Computed values

Calculations on MgPbSnTe$_{3}$ in No. 12 (C2 chemical order, 57% hetero-pairs) with HSE06 (remark: doubtful: a label or description may not fit the structure that was computed) yield a strong-absorption edge at α = 10 × 10⁴ cm⁻¹ of 1.567 eV, a reflectivity at 589 nm of 48.04 %, an optical constant n at 589 nm of 4.669, an optical constant k at λ = 589 nm of 1.950, an optical constant n at 193 nm of 1.540 and an optical constant k at λ = 193 nm of 1.810. With GGA-PBEsol, we obtain for Ag$_{6}$GeIn in No. 69 a near-Fermi-level density of states (DOS, window half-width ≈ 0.2 eV) of 0.296 states/eV per atom. With GGA-PBEsol, we obtain for C$_{6}$HfMo$_{2}$Ta$_{4}$Zr in No. 6 (under biaxial strain of +1.5% in the (010) plane, other dimensions fixed) a near-Fermi-level density of states (DOS, window half-width ≈ 0.4 eV) of 0.335 states/eV per atom, an E$_{strain}$ of 11.17 meV/atom and a ⟨σ$_{∥}$⟩ (tension positive) of 9.496 GPa. Calculations on δ′-Ti2N in I41/amd with GFN1-xTB (tight binding) yield an average volume per atom of 12.2 Å³ per atom. Measurements on it find a volume of 12.58 Å³/atom (diffraction). Calculations on C4H4N8O2 in P21/c (-2.4% uniaxial strain along [001]) with HSE06+D3 yield a longest N bond length in the first coordination shell of 1.407 Å and an avg. transverse strain ε$_{T}$ of 1.117 %. With PBEsol+D3(BJ), we obtain for C$_{12}$H$_{12}$N$_{2}$S$_{2}$ in No. 2 (pressure: 3 GPa) a computed band gap of 2.11 eV. With HSEsol, we obtain for Nb5Ge3 in I4/mcm (at 15 GPa) an average volume per atom of 15.3 Å³ per atom. Calculations on Hf3NbN in Pm-3m with r²SCAN yield a near-Fermi-level density of states (DOS, window half-width ≈ 0.2 eV) of 0.511 states/eV per atom, a modulus of rigidity (Hill average) of 97.85 GPa, a Hill-averaged Young's modulus of 247.3 GPa, an elastic stiffness constant C$_{11}$ of 274.6 GPa, an elastic stiffness constant C$_{12}$ of 124.5 GPa and an elastic stiffness constant C$_{44}$ of 116.9 GPa. With GFN1-xTB (tight binding), we obtain for Al$_{5}$As$_{4}$InP$_{2}$ in No. 156 (pressure: 0.5 GPa) an average volume per atom of 22.2 Å³ per atom. With MS0, we obtain for C$_{2}$TaTi$_{3}$Tl$_{2}$ in No. 156 (pressure: 4.5 GPa) a near-Fermi-level density of states (DOS, window half-width ≈ 0.2 eV) of 0.343 states/eV per atom. With r²SCAN+D3(BJ), we obtain for Cl$_{6}$CrCu$_{2}$ in No. 146 a computed band gap of 0.00 eV. Calculations on LaLuBi2 in P4/mmm with GGA-PBEsol yield a ΔE$_{f}$ of -0.86 eV per atom. Calculations on Sc5PdAl4 in P4/mmm with PET-OMat-S (machine-learned potential) (remark: without LO-TO splitting) yield an ω$_{max}$(Γ) of 277 cm⁻¹. With WC, we obtain for Pt$_{2}$SnU in No. 194 (under biaxial strain of +2.4% in the (0001) plane) a near-Fermi-level density of states (DOS, window half-width ≈ 0.2 eV) of 1.588 states/eV per atom, a spin polarisation in the vicinity of the Fermi level of 41.93 % and a largest on-site spin moment of 1.220 μB. Calculations on La$_{3}$LuSSeTe$_{2}$ in No. 6 with GGA-PBEsol yield an average volume per atom of 27.6 Å³ per atom. Calculations on CsMg3CdP3 in Pmm2 with LDA yield a conduction-band effective mass of 0.32 mₑ. With r²SCAN+SOC, we obtain for N$_{4}$TiVZr in No. 36 a ΔE$_{f}$ of -1.53 eV per atom. Calculations on CoTi$_{4}$W in No. 65 with MACE-MPA-0 (machine-learned potential) yield a lowest zone-center optical phonon frequency (negative if imaginary) of 111.7 cm⁻¹. With PET-OMat-S (machine-learned potential), we obtain for LaNiRhSbSn in No. 129 a ΔE$_{f}$ of -0.76 eV per atom. Calculations on BiIn$_{2}$Pd$_{4}$SbZr$_{4}$ in No. 82 (under biaxial strain of +1% in the (001) plane) with GGA-PBEsol yield an average volume per atom of 21.5 Å³ per atom. With r²SCAN, we obtain for As$_{2}$FeZr$_{2}$ in No. 194 a computed band gap of 0.00 eV. Calculations on WMnGaC in P-6m2 with r²SCAN yield a computed band gap of 0.00 eV. Calculations on Se$_{6}$Sn$_{2}$Zr in No. 163 with r²SCAN+D3(BJ) yield a ΔE$_{f}$ of -0.75 eV per atom. With GAM, we obtain for SSbSc$_{2}$ in No. 166 a ΔE$_{f}$ of -0.84 eV per atom. Calculations on GaNb$_{3}$RhV$_{3}$ in No. 146 with PET-OMat-S (machine-learned potential) yield an elastic stiffness constant C$_{44}$ of 73.34 GPa, a ν$_{VRH}$ of 0.330, a longitudinal wave velocity of the polycrystalline aggregate of 5.724 km s⁻¹, a v$_{t}$ (polycrystal) of 2.884 km s⁻¹ and a θ$_{D}$ from the mean sound velocity of 385.3 K. Calculations on TiNbGe2Si2 in C2 (-0.8% uniaxial strain along [010]) with PET-OMAD-S (machine-learned potential) yield an average volume per atom of 14.8 Å³ per atom. Calculations on CrNb$_{2}$Ru in No. 225 with r²SCAN (remark: doubtful) yield a mean Fermi velocity ⟨v$_{F}$⟩ of 4.049 10⁵ m/s. Calculations on Al$_{3}$Co in No. 194 (+1.5% uniaxial deformation along [0001]) with GGA-PBEsol yield an average volume per atom of 13.9 Å³ per atom. With PBEsol+DMFT, we obtain for Au$_{2}$FeIn in No. 47 (+1.5% uniaxial deformation along [100]) a computed band gap of 0.00 eV. Calculations on F$_{8}$InLi$_{2}$Ni in No. 65 (pressure: 6 GPa) with HSE06 yield a computed band gap of 3.35 eV. Calculations on PbTe in No. 186 with LC-ωPBE (remark: doubtful) yield a computed E$_{g}$^dir of 3.698 eV. When PbTe (rocksalt, Fm-3m) is measured, the smallest direct gap is 0.32 eV (300 K). With HSE06, we obtain for Al$_{7}$As$_{2}$PSb$_{4}$ in No. 160 a computed E$_{g}$^dir of 1.041 eV and a m$_{h}$* (harmonic average over directions) of 0.281 mₑ.